mBEEF run on BaGe7P12 (space group R-3) finished: theoretical width of the largest electronic gap close to E_F = 1.402 eV, theoretical gap between the highest occupied and lowest unoccupied levels = 1.402 eV; vs observed: band gap 1.6 eV (powder, diffuse reflectance)
optB88-vdW run on NbIr2Rh (space group P4/mmm) finished: bulk modulus B = 295 GPa
PBEsol run on BaZrO3 (space group R-3) finished: enthalpy of formation = -3.31 eV/atom; vs observed: BaZrO3 (Pm-3m): formation enthalpy -1780 kJ/mol (298 K, Barin's thermochemical tables)
PBEsol run on Al3PSb2 (space group P3m1), Si substituting for P (site 2 of 2), 1 in 8 finished: substitution energy = 1.53 eV
r²SCAN+D3(BJ)-ATM run on (0 1 0)-oriented Ti2Ru surface (space group Cmcm), 6.6 Å thick film finished: density of states within about 0.2 eV of the Fermi energy = 1.355 states/eV per atom
PBEsol+DMFT run on Mn3FeAl4 (space group P4/mmm), neutral vacancy on the Mn sublattice (next to 8 Al and 6 Mn), 32 atoms per supercell finished: largest lasting magnetic moment of any d shell in the paramagnetic regime = 2.288 μ_B, largest equal-time local magnetic moment of any d shell = 2.762 μ_B
r2SCAN run on BaCaAuO2Cl (space group P2/m) finished: average volume per atom = 22.4 Å3/atom
PET-OMat-S (machine-learned potential) run on Zr2PdAl3 (space group P63/mmc), (10-10) surface, 13.9 Å film finished: specific surface energy = 1.52 J/m²
HSE06 run on CsKCd2P2 (space group P-3m1) finished: average volume per atom = 30.6 Å3/atom
MACE-MPA-0+D3(BJ) (machine-learned potential) run on MgZn4Cd3S2Se2Te4 (space group P1) finished: VRH shear modulus G = 17.29 GPa, modulus of elasticity (Hill average) = 46.64 GPa, frequency of the highest optical mode at Γ in the computed cell = 329.2 1/cm, E_mix (ref. Zn2Cd2SSeTe2 and Mg2Zn2SSeTe2, both P-4) = 2.000 meV atom⁻¹, polycrystalline Poisson's ratio ν (Hill average) = 0.349, longitudinal wave velocity of the polycrystalline aggregate = 3.792 km/s
HSE12 run on (1 1 0)-oriented La5Zn4Al surface (space group P4/mmm), 10.4 Å thick film finished: density of states within about 0.2 eV of the Fermi energy = 0.646 states/eV per atom
rMS-RPBEl run on ε-Fe5Al8, Pd dopant on a Fe site (12-fold site), substituted fraction x = 1/10 finished: density of states within about 0.4 eV of the Fermi energy = 0.410 states/eV per atom, spin polarization near the Fermi level = -45.33 %, total magnetic moment per cell = 14.14 μ_B, max. atomic spin moment m_s = 2.093 μ_B
rVV10 run on HfSeTe (space group Pm), P dopant on a Se site (site 2 of 4), substituted fraction x = 1/8 finished: density of states within about 0.4 eV of the Fermi energy = 0.233 states/eV per atom
r²SCAN+rVV10 run on BaNiO2 (space group Cmcm) finished: enthalpy of formation = -2.11 eV/atom
PBEsol run on Cu6AsPS4Se4 (space group Amm2) finished: average volume per atom = 18.8 Å3/atom
r²SCAN+rVV10+SOC run on Pb8S4Se3Te (space group P-1), neutral vacancy on the S sublattice (site 2 of 2), supercell size: 32 atoms, reference: pure elements (remark: doubtful: it includes the strain energy of another functional's geometry) finished: E_form = 2.34 eV
r2SCAN run on (1 1 0)-oriented Sc2NiIn2Sn4 surface (space group Cmmm), 12.4 Å thick film finished: specific surface energy = 0.93 J/m²
HSE06 run on RhAsS (space group Pmn21) finished: theoretical direct band gap = 1.789 eV
r²SCAN+SOC run on (1 0 0)-oriented MgTi2Pt2 surface (space group P4/mbm), 11.3 Å thick film finished: WF = 4.10 eV
HSE06 run on cubic perovskite KCuF3, neutral vacancy on the Cu sublattice, supercell size: 40 atoms, reference: pure elements (remark: doubtful: it includes the strain energy of another functional's geometry) finished: E_form = 1.49 eV
SOGGA run on (10-10)-oriented Zr6CN2 surface (space group P-31m), 4.9 Å thick film finished: theoretical energy band gap = 0.00 eV
HSE06 run on Ca4PBr5 (space group C2/m), (010) surface, 8.3 Å film finished: theoretical energy band gap = 2.55 eV
HSE06 run on Ba4SO3 (space group P-43m) finished: theoretical energy band gap = 3.58 eV
PBEsol run on V4MoPt5 (space group P4/mmm) finished: density of states within about 0.2 eV of the Fermi energy = 0.737 states/eV per atom